{"formula": "Ca3CoC4", "sg": "C2/m", "xc": "hybrid DFT (HSE06)", "theoretical band gap [eV]": 0.00}
{"formula": "CuGaSTe", "sg": "I2_12_12_1", "xc": "hybrid DFT (HSE06)", "theoretical band gap [eV]": 1.34}
{"formula": "cristobalite-type PNO", "sg": "I2_12_12_1", "xc": "mTASK", "theoretical band gap [eV]": 7.28}
{"formula": "MgCdNb2S7", "sg": "C2", "xc": "hybrid DFT (HSE06)", "theoretical band gap [eV]": 1.23}
{"formula": "Pb5SnS5Te", "sg": "P3m1", "xc": "DFT-LDA", "remark": "doubtful: the gap is so narrow that the bands may be crossed or inverted", "theoretical band gap [eV]": 0.05}
{"formula": "CdO", "sg": "R3m", "xc": "HSEsol", "theoretical band gap [eV]": 0.93, "lab value": "CdO (Fm-3m): optical gap = 2.3 eV"}
{"formula": "beta-Be3N2", "xc": "hybrid DFT (HSE06)", "theoretical band gap [eV]": 4.65, "lab value": "Be3N2 (Ia-3): band gap = 3.8 eV (film, ellipsometry)"}
{"formula": "Nb2Au", "sg": "P4/nmm", "xc": "DFT (r2SCAN)", "theoretical band gap [eV]": 0.00}
{"formula": "Ba2LaBiO6", "sg": "C2/m", "case": "-3% uniaxial strain along [010]", "xc": "HSE12", "theoretical band gap [eV]": 4.21, "lab value": "unstrained Ba2LaBiO6 (monoclinic double perovskite, C2/m): optical gap = 1.77 eV (powder, diffuse reflectance)"}
{"formula": "Sr2Li3Al4Si", "sg": "P-4m2", "case": "on the lattice of Sr2Zn3Al4Si", "xc": "hybrid DFT (HSE06)", "theoretical band gap [eV]": 0.00}
{"formula": "KTlS2", "sg": "P-6m2", "case": "on the lattice of RbTlS2", "xc": "TPSSh", "theoretical band gap [eV]": 2.03}
{"formula": "Zr2HgN", "sg": "Cmcm", "xc": "HISS", "theoretical band gap [eV]": 0.00}
{"formula": "MgGeN2", "sg": "R-3m", "case": "+1% uniaxial strain along [11-20]", "xc": "HSE06@PBE", "theoretical band gap [eV]": 3.51, "lab value": "MgGeN2 (Pna21): band gap = 4.28 eV (film, optical transmittance)"}
{"formula": "Cs4AuBr2Cl", "sg": "P2/m", "xc": "DFT (PBEsol)", "theoretical band gap [eV]": 3.36}
{"formula": "CoNiAg", "sg": "I4mm", "xc": "DFT (PBEsol)", "theoretical band gap [eV]": 0.00}
{"formula": "Sr3In", "sg": "P4/mmm", "xc": "DFT-LDA", "theoretical band gap [eV]": 0.00}
{"formula": "Sc2As", "sg": "P-62m", "xc": "DFT (r2SCAN)", "theoretical band gap [eV]": 0.00}
{"formula": "Sr2CuO3", "sg": "Immm", "xc": "HSE12", "theoretical band gap [eV]": 0.00, "lab value": "band gap = 1.5 eV (single-chain cuprate)"}
{"formula": "Zr6AgIn", "sg": "Pm-3", "xc": "r2SCAN+SOC", "theoretical band gap [eV]": 0.00}
{"formula": "AuSBr", "sg": "P-1", "xc": "HSE06+D3(BJ)", "theoretical band gap [eV]": 0.99}
{"formula": "CdZn2STe2", "sg": "I-4m2", "case": "-1.5% uniaxial strain along [001]", "xc": "DD-PBE0", "theoretical band gap [eV]": 1.70}
{"formula": "alpha-GeTe", "case": "+1.8% shear strain between [11-20] and [1-100]", "xc": "optPBE-vdW", "theoretical band gap [eV]": 0.50, "lab value": "unstrained GeTe (R3m): optical gap = 0.5 eV"}
{"formula": "CaIn2O4", "sg": "Cmcm", "case": "+1.5% biaxial strain in the (100) plane, other dimensions held", "xc": "hybrid DFT (HSE06)", "theoretical band gap [eV]": 3.04, "lab value": "unstrained CaIn2O4 (orthorhombic, Pnma): band gap = 3.88 eV (powder, diffuse reflectance)"}
{"formula": "MgSeO4", "sg": "I-4", "xc": "PBE0+SOC", "theoretical band gap [eV]": 7.06}
{"formula": "Mg5ZnO6", "sg": "R32", "case": "+1% biaxial strain in the (0001) plane", "xc": "hybrid DFT (HSE06)", "theoretical band gap [eV]": 4.30}
{"formula": "LaPdGe2Si", "sg": "I4mm", "case": "+2% biaxial strain in the (100) plane, other dimensions held", "xc": "HISS", "theoretical band gap [eV]": 0.00}
{"formula": "Cd4TeSe3", "sg": "Pm-3m", "xc": "HSEsol+SOC", "theoretical band gap [eV]": 0.00}
{"formula": "Ag3Si2", "sg": "R-3m", "case": "on the lattice of Cu3Si2", "xc": "hybrid DFT (HSE06)", "theoretical band gap [eV]": 0.00}
{"formula": "BaHfSb2O8", "sg": "C2/m", "xc": "DD-r2SCANH", "theoretical band gap [eV]": 5.94}
{"formula": "BaNiSn2Ge", "sg": "I4mm", "xc": "HISS", "theoretical band gap [eV]": 0.00}
{"formula": "CaMg2AsP", "sg": "P3m1", "case": "1 + 1 superlattice", "xc": "DFT (r2SCAN)", "theoretical band gap [eV]": 1.73}
{"formula": "Fe8Ga2AlZn", "sg": "P-1", "xc": "BEEF-vdW", "theoretical band gap [eV]": 0.00}